crystal & space group & system & theory & remark & result & experimental value \\
\hline
CdLi$_2$Se$_4$Sn & I$\bar{4}$2m, No. 121 & - & HSE06 hybrid DFT & - & theoretical E$_g$ 2.2 eV & CdLi2Se4Sn (Pna21): band gap = 2.2 eV (powder, diffuse reflectance) \\
Cl$_6$Cs$_2$InLi & P$\bar{3}$m1, No. 164 & under uniaxial strain of +1.5% in the [1$\bar{1}$00] direction & PET-OMat-S (machine-learned potential) & - & lowest zone-center optical phonon frequency (negative if imaginary) 26.65 cm-1 & - \\
InPdTi$_2$ & P4/mmm, No. 123 & - & DFT (PBEsol) & - & a 3.948 Å; c 4.247 Å; crystallographic density D$_x$ 7.950 g/cm³; average nearest-neighbour interatomic distance 2.792 Å & - \\
half-Heusler CoSnTa & - & - & DFT (PBEsol) & - & B$_0$ 182 GPa & - \\
AsTe$_2$Y$_3$ & P$\bar{3}$m1, No. 164 & - & PET-OMat-S (machine-learned potential) & - & ΔH$_f$ -1.5 eV/atom & - \\
AuMoTi$_2$ & Ama2, No. 40 & - & r2SCAN meta-GGA & - & crystallographic density D$_x$ 9.988 g/cm³; average nearest-neighbour interatomic distance 2.585 Å; a 5.075 Å; b-axis lattice constant 7.211 Å; c 7.063 Å; ⟨d⟩ from the Mo site to its 14 NNs 2.936 Å & - \\
Ge$_2$SSe$_3$Sn$_2$ & Pm, No. 6 & under biaxial strain of +2% in the (001) plane & rVV10 & without LO-TO splitting & top zone-centre optical mode 237 cm-1 & - \\
CdHgMg$_2$Te$_5$Zn & Cm, No. 8 & - & DFT (PBEsol) & doubtful & direction-averaged optical dielectric constant 8.234; polarization-averaged long-wavelength refractive index 2.869 & - \\
AuHf$_2$Rh & P4/mmm, No. 123 & - & DFT (PBEsol) & without LO-TO splitting & top zone-centre optical mode 146 cm-1 & - \\
PtSiZn & P4/nmm, No. 129 & - & MS2 & - & D(E) averaged from about 0.2 eV below to about 0.2 eV above E$_F$ 0.347 states/eV per atom & - \\
AgK$_5$O$_2$S & P4/mmm, No. 123 & cell parameters taken from K$_5$AuO$_2$S & SCAN+rVV10 & - & theoretical E$_g$ 1.8 eV & - \\
BeS$_3$SeZn$_3$ & R3m, No. 160 & - & DD-RSH-CAM & - & theoretical minimum direct band gap 4.066 eV & - \\
B20 RuSi & - & under biaxial strain of +1.5% in the (001) plane & r2SCAN meta-GGA & - & mean atomic volume 13 Å³ per atom & - \\
chalcopyrite As$_2$SiZn & - & at 2 gigapascals & MACE-MPA-0 (machine-learned potential) & without LO-TO splitting & top zone-centre optical mode 381 cm-1 & - \\
inverse Heusler Fe$_2$GaNi & - & - & r2SCAN-L & - & mean atomic volume 12 Å³ per atom & Fe2GaNi (Fm-3m): volume = 12.07 Å³/atom (diffraction) \\
Hf$_2$S$_2$Se$_4$Zr & C2, No. 5 & - & r2SCAN+rVV10 & without LO-TO splitting & top zone-centre optical mode 305 cm-1 & - \\
YTaN2O & Ima2 & - & HSE06 hybrid DFT & - & theoretical E$_g$ 2.0 eV & YTaN2O (alloy, Pnma): band gap = 2.1 eV (diffuse reflectance) \\
ordered Ga$_{0.25}$Al$_{0.75}$P & P3m1, No. 156 & - & r2SCAN meta-GGA & - & static k value 10 & - \\
GaNOZn & Pca2$_1$, No. 29 & - & HSE06 hybrid DFT & - & theoretical minimum direct band gap 2.645 eV & - \\
TaNb2W2Mo & Cmmm & - & SG4 & without LO-TO splitting & top zone-centre optical mode 243 cm-1 & - \\
AuF$_5$Rb$_2$ & P4/mmm, No. 123 & - & r2SCAN+rVV10 & - & ΔH$_f$ -2.1 eV/atom & - \\
Pb$_3$SeSnTe$_3$ & P4/mmm, No. 123 & under biaxial strain of +1% in the (001) plane & HISS+SOC & - & theoretical minimum direct band gap 0.410 eV; strain energy 2.623 meV/atom; mean biaxial stress (tension positive) 1.253 GPa & - \\
Cl$_2$H$_2$KNa$_3$O$_2$ & Pm, No. 6 & - & HSE06 hybrid DFT & - & theoretical E$_g$ 5.6 eV & - \\
Al$_2$BLaOs$_2$ & P4/mmm, No. 123 & - & DFT-LDA & - & D(E) averaged from about 0.2 eV below to about 0.2 eV above E$_F$ 0.325 states/eV per atom & - \\